Computed values

CuAg2InTiSe4 (space group P-42m) / HSE06 hybrid DFT / volume: 27.4 Å³/atom
Ir3Zn2Ga intermetallic (space group Cmmm, No. 65) / SevenNet-0 (machine-learned potential) / volume: 14.1 Å³/atom
CsTl2NbSe4 (space group I-42m) / r2SCAN meta-GGA / volume: 34.7 Å³/atom
CaCo2SiP (space group I4mm, No. 107) / MACE-MPA-0 (machine-learned potential) / volume: 14.8 Å³/atom
strontium scandium silver telluride (Sr2ScAgTe4) (space group P2/m, No. 10) / HSE06 hybrid DFT / volume: 31.7 Å³/atom
TiTa6W intermetallic (space group Pm-3, No. 200) / r2SCAN meta-GGA / volume: 17.9 Å³/atom
Rb6Li2Ag4BiSb3 (space group Cm, No. 8) / DFT (PBEsol) / volume: 34.0 Å³/atom
Ti2W intermetallic (space group P21/m, No. 11) / SevenNet-0 (machine-learned potential) / volume: 16.5 Å³/atom
MgCdHg2S4 (space group I-42m) / r²SCAN0 / volume: 24.6 Å³/atom
ordered Cs2Cd0.5Hg0.5Te2 (space group I222, No. 23) / HSE06 hybrid DFT / volume: 46.8 Å³/atom
ordered SiSe0.25S0.75 (space group C2, No. 5) / rVV10 / volume: 24.5 Å³/atom
AgAu3Hg4SeS3 (space group P1) / DFT (PBEsol) / volume: 24.1 Å³/atom
LaNiAu2 intermetallic (space group Cmcm, No. 63) / PET-OMat-S (machine-learned potential) / volume: 20.0 Å³/atom
TaTiNb5V5 intermetallic (space group P2/m, No. 10) / PET-OMAD-S (machine-learned potential) / volume: 15.6 Å³/atom
ordered Ba0.5Sr0.5AlNbO5 (space group C2, No. 5) / HSE06 hybrid DFT / volume: 13.6 Å³/atom
ordered Ba0.5Sr0.5Al (space group Cmcm, No. 63) / DFT (PBEsol) / volume: 38.2 Å³/atom
MgPb4S4Se (space group C2/m, No. 12) / HSE06 hybrid DFT / volume: 25.6 Å³/atom
NbNi2 intermetallic (space group P63/mmc, No. 194) / DFT (PBEsol) / volume: 12.5 Å³/atom
Ni3Zn intermetallic (space group Pm-3m, No. 221) / MACE-MPA-0 (machine-learned potential) / volume: 11.5 Å³/atom
ordered YSc0.5In0.5N2 (space group Pmm2, No. 25) / DFT (PBEsol) / volume: 13.2 Å³/atom
ordered Ga0.5Al0.5As0.5Sb0.5 (space group R3m, No. 160) / r²SCAN+D4 / volume: 25.6 Å³/atom
Ti3MoCo2 intermetallic (space group Cmmm, No. 65) / DFT (PBEsol) / volume: 13.5 Å³/atom
Ru3Ga2Al intermetallic (space group Cmmm, No. 65) / DFT (PBEsol) / volume: 13.3 Å³/atom
α-Fe2O3 / rigid-ion Morse (force field) / volume: 9.5 Å³/atom; vs experimental value: volume 10.04 Å³/atom (diffraction)
Ti3Cu2In3 (space group P-62m) / HSE06 hybrid DFT / volume: 17.3 Å³/atom
calcium platinum oxide (CaPtO3) (space group P6322, No. 182) / HSE06 hybrid DFT / volume: 13.8 Å³/atom; vs experimental value: CaPtO3 (Cmcm): volume 11.40 Å³/atom (diffraction)
Sr2MgSn intermetallic (space group Fm-3m, No. 225) / DFT (PBEsol) / volume: 32.2 Å³/atom
ordered Ge0.5Si3.5C (space group P1, No. 1) / GFN1-xTB (tight binding) / volume: 17.6 Å³/atom
PdCuZnAl intermetallic (space group F-43m, No. 216) / r2SCAN meta-GGA / volume: 13.4 Å³/atom
Sn2S3Te (space group C2/m) / HSE06+D3 / volume: 26.0 Å³/atom
CaPb2SnTe3S (space group Pm, No. 6) / MACE-MPA-0 (machine-learned potential) / volume: 32.8 Å³/atom
Ir5Rh4 intermetallic (space group I4/mmm, No. 139) / PET-MAD-S 1.6 (machine-learned potential) / volume: 14.0 Å³/atom